Relaxed structures from a DFT study of interstitial F in CdTe (F-43m)

They can include metastable forms and reference structures, such as a clean host or a free molecule. Learned potentials proposed many of the starting structures, and made any amorphous part.

A periodic cell (Cd27FTe27, charge +1), relaxed in DD-RSH-CAM:
55
Lattice="9.7754 0 -9.7754 0 9.7754 -9.7754 9.7754 9.7754 0" pbc="T T T"
Te 18.305 17.748 -18.308
Te 14.705 14.648 -17.915
Te 11.518 11.566 -17.788
Cd 16.591 19.454 -16.586
Te 14.912 17.87 -14.915
Te 8.213 11.315 -14.766
Te 11.43 8.081 -14.687
Te 17.918 14.648 -14.703
Te 14.646 11.422 -14.642
Te 11.415 14.789 -14.545
Cd 9.809 9.734 -13.067
Cd 6.483 12.846 -13.123
Cd 6.538 6.514 -13.041
Cd 13.014 13.044 -13.005
F 12.277 17.986 -12.275
Te 17.793 11.569 -11.519
Te 11.429 4.867 -11.426
Te 8.177 8.11 -11.429
Te 14.69 8.081 -11.432
Te 4.87 11.296 -11.396
Te 11.427 11.337 -11.425
Te 8.062 14.411 -11.414
Te 14.545 14.796 -11.414
Te 10.838 17.759 -10.842
Cd 6.525 16.19 -9.856
Cd 6.411 3.401 -9.807
Cd 9.789 6.492 -9.788
Cd 6.532 9.692 -9.789
Cd 13.071 9.731 -9.807
Cd 9.768 12.895 -9.768
Cd 9.727 0.635 -9.724
Cd 3.173 6.419 -9.55
Te 8.153 4.876 -8.154
Te 11.43 8.108 -8.178
Te 14.77 11.314 -8.215
Te 4.87 8.115 -8.126
Te 8.124 11.299 -8.127
Te 11.412 14.408 -8.062
Cd 6.514 6.48 -6.515
Cd 13.041 6.511 -6.533
Cd 9.789 9.692 -6.535
Cd 3.282 9.75 -6.479
Cd 13.127 12.842 -6.485
Cd 6.533 12.986 -6.527
Cd 9.859 16.191 -6.524
Cd 9.805 3.399 -6.409
Te 4.909 4.79 -4.912
Te 8.126 8.113 -4.875
Te 11.396 11.294 -4.875
Cd 3.598 0.053 -3.598
Cd 0.052 3.301 -3.324
Cd 3.301 6.462 -3.297
Cd 6.49 9.75 -3.278
Cd 9.555 6.417 -3.178
Cd 3.326 3.299 -0.044

A periodic cell (Cd27FTe27, net moment 1 μB), relaxed in DD-RSH-CAM:
55
Lattice="9.7754 0 -9.7754 0 9.7754 -9.7754 9.7754 9.7754 0" pbc="T T T"
Te 18.048 17.829 -18.048
Te 14.67 14.618 -17.923
Te 11.436 11.467 -17.842
Cd 13.082 16.319 -16.277
Te 14.934 17.924 -14.933
Te 11.406 8.104 -14.667
Te 8.189 11.404 -14.694
Te 17.929 14.616 -14.667
Te 14.648 11.396 -14.647
Te 11.432 14.74 -14.618
Cd 13.303 19.526 -13.301
Cd 16.286 16.32 -13.082
Cd 9.788 9.769 -13.049
Cd 6.475 12.926 -13.033
Cd 13.026 13.057 -13.023
Cd 9.704 16.238 -12.975
F 12.766 17.523 -12.786
Te 11.413 4.862 -11.407
Te 8.162 8.119 -11.428
Te 14.67 8.105 -11.405
Te 4.851 11.291 -11.391
Te 11.416 11.379 -11.413
Te 17.843 11.47 -11.438
Te 8.094 14.53 -11.402
Te 14.616 14.747 -11.437
Te 11.098 17.8 -11.103
Cd 6.45 3.364 -9.814
Cd 9.782 6.512 -9.778
Cd 6.518 9.698 -9.768
Cd 13.054 9.768 -9.783
Cd 3.272 13.019 -9.793
Cd 9.76 12.964 -9.759
Cd 6.509 16.231 -9.798
Cd 9.692 0.277 -9.692
Cd 12.972 16.242 -9.703
Te 8.148 4.88 -8.151
Te 11.43 8.118 -8.161
Te 14.698 11.404 -8.19
Te 4.865 8.095 -8.126
Te 8.132 11.324 -8.133
Te 11.402 14.529 -8.097
Cd 6.731 0.049 -6.727
Cd 9.811 3.361 -6.451
Cd 6.502 6.475 -6.502
Cd 9.77 9.698 -6.517
Cd 3.265 9.752 -6.498
Cd 13.036 12.925 -6.476
Cd 6.526 12.998 -6.519
Cd 9.803 16.231 -6.507
Te 4.879 4.811 -4.88
Te 8.124 8.094 -4.868
Te 11.392 11.291 -4.854
Cd 0.029 3.244 -3.266
Cd 3.273 6.49 -3.268
Cd 6.503 9.754 -3.263

A periodic cell (Cd27FTe27, charge -1), relaxed in DD-RSH-CAM:
55
Lattice="9.7754 0 -9.7754 0 9.7754 -9.7754 9.7754 9.7754 0" pbc="T T T"
Te 14.67 14.653 -18.038
Te 11.401 11.399 -17.925
Te 17.924 17.918 -17.923
Cd 16.113 13.22 -16.108
Cd 13.241 16.093 -16.087
Te 14.662 11.294 -14.661
Te 11.284 14.657 -14.66
F 14.661 14.684 -14.658
Te 18.037 14.657 -14.668
Te 14.662 18.048 -14.667
Te 11.397 8.154 -14.644
Te 8.163 11.386 -14.641
Cd 13.223 13.235 -13.221
Cd 16.084 16.097 -13.238
Cd 6.522 13.036 -13.03
Cd 9.768 9.767 -12.931
Te 8.055 8.044 -11.497
Te 11.473 11.461 -11.477
Te 11.395 4.905 -11.394
Te 14.645 8.153 -11.395
Te 4.911 11.387 -11.388
Te 17.926 11.4 -11.403
Te 8.161 14.636 -11.39
Te 11.405 17.919 -11.407
Te 14.657 14.658 -11.282
Cd 9.775 6.629 -9.777
Cd 6.62 9.766 -9.784
Cd 12.931 9.768 -9.77
Cd 9.777 12.935 -9.776
Cd 6.536 3.248 -9.737
Cd 3.241 6.541 -9.732
Te 8.157 4.906 -8.159
Te 4.906 8.156 -8.154
Te 14.639 11.385 -8.168
Te 11.387 14.635 -8.163
Te 11.491 8.047 -8.061
Te 8.079 11.457 -8.08
Cd 9.785 9.766 -6.617
Cd 6.536 0.052 -6.536
Cd 9.738 3.248 -6.534
Cd 0.041 6.538 -6.532
Cd 6.516 6.521 -6.515
Cd 3.243 9.752 -6.53
Cd 13.031 13.034 -6.523
Te 4.886 4.874 -4.89
Te 8.153 8.154 -4.907
Te 11.386 11.387 -4.913
Cd 3.263 6.521 -3.259
Cd 3.242 0.053 -3.242
Cd 0.04 3.251 -3.243
Cd 9.736 6.54 -3.24
Cd 6.534 9.75 -3.24
Cd 0.002 0.002 -0.001
Cd 3.244 3.248 -0.036
Cd 6.536 6.537 -0.037
